Compound, Symmetry, Theory, Remark, Result, measured
CuPt-ordered InGaP2, R3m, r2SCAN+rVV10, -, "κL along the highest-κ direction at 300 K (r2SCAN, BTE) 46.28 W/m·K", -
praseodymium palladium arsenide Pr3Pd7As4, C2/m, DFT (r2SCAN), -, intermediate principal plasma energy normalized to the largest 0.78; integrated solar absorptance A_sol of an optically flat surface 51 %; daylight transmittance at a film thickness of 10 nm 29 %; localised surface plasmon Q factor (−ε1/ε2) for 633 nm light 0.00; 633 nm reflectivity 42 %; variation of reflectance R with polarisation at 633 nm 8 points, -
In4Sb3P, Pmm2, hybrid DFT (HSE06), -, theoretical min. direct gap 0.27 eV, -
yttrium gold oxide YAuO2, P6_3/mmc, Boltzmann equation in r2SCAN, -, "proportion of κL due to wave-like phonon tunnelling at 300 K (Boltzmann equation, r2SCAN) 1.68 %; lattice thermal conductivity anisotropy ratio κ_max/κ_min at 300 K (BTE, r2SCAN) 1.01; smallest principal value of the lattice thermal conductivity tensor at 300 K from the Boltzmann transport equation with r²SCAN 8.93 W/m·K; r2SCAN BTE mode-averaged phonon linewidth normalized by frequency at 300 K 2.72 %; average lattice thermal conductivity at 300 K (r2SCAN) 9 W/m·K", -
silver copper gallium selenide AgCuGa2Se4, I-4, DFT (r2SCAN), -, shear modulus 24 GPa; elastic modulus (E) 64 GPa, -
terbium iron boride TbFeB, P4/nmm, r2SCAN+DMFT at 600 K with a fixed double counting, 4f levels left out, "visible light transmittance of a 10 nm metal film (DMFT) 25 %; theoretical paramagnetic-state gap in the dynamical mean-field theory calculation of optical properties 0.0 eV; conductivity spectral weight from 0 to 0.5 eV in DMFT, normalised to its band-theory value 84 %; α(5000 nm) from DMFT 33.9 per μm; R(5000 nm) from DMFT 89 %; DMFT solar absorptance of a flat surface 45.7 %", -
NaCo2(SeO4)2(OH)·H2O, Cm, r2SCAN+U, without LO-TO splitting, top zone-centre optical mode 3581 1/cm, -
lithium ruthenium oxide Li3RuO4, P2/c, DFT (r2SCAN), -, ΔHf -1.81 eV atom⁻¹, -
nickel boride Ni3B, Pnma, DFT (r2SCAN), -, "signed spin polarisation of the current (majority +, minority −) 0.00 %; minimum plasma frequency over all directions 2.83 eV; largest principal plasma frequency 3.88 eV; ρλ figure of merit 10.7 10⁻¹⁶ Ω m²; best-axis ρλ product 8.7 10⁻¹⁶ Ω m²; ρλ along the worst axis 16.1 10⁻¹⁶ Ω m²", -
ZrGeTe4, Cmc2_1, Boltzmann equation in r2SCAN+D4, -, "proportion of κL due to wave-like phonon tunnelling at 300 K (Boltzmann equation, r2SCAN) 1.45 %; κl,avg (300 K, phonon BTE, r2SCAN) 3.70 W/m·K; mean relative phonon linewidth at 300 K (dispersion-corrected r2SCAN) 1.4 %; smallest principal value of the lattice thermal conductivity tensor at 300 K from r²SCAN with van der Waals interactions 0.828 W/m·K; lattice thermal conductivity anisotropy ratio κ_max/κ_min at 300 K (BTE, r2SCAN) 9.20", -
hexagonal perovskite Ta4Ba5O15, -, r2SCAN+rVV10, -, magnetic moment 0.00 μ_B/atom, -
potassium indium antimonide KIn2Sb2, P6_3/mmc, r2SCAN+rVV10, -, magnetic moment 0.00 μ_B/atom, -
B11 ZrAg, P4/nmm, DFT (r2SCAN), -, cell volume per atom 20.0 A^3/atom, volume 19.85 Å³/atom (diffraction)
zinc-blende CdTe, F-43m, "HSEsol, of the electrons alone, at long wavelengths", -, birefringence 0.000; refraction index 2.684, refractive index 2.75 (at 1400 nm)
rutile-type ZrO2, -, DFT (r2SCAN), -, cell volume per atom 12.9 A^3/atom, "ZrO2 (P21/c): volume 11.73 Å³/atom (298 K, diffraction)"
scandium hafnium silicide ScHfSi2, Amm2, "r2SCAN, from the Fermi surface", -, direction-averaged plasma frequency 3.52 eV, -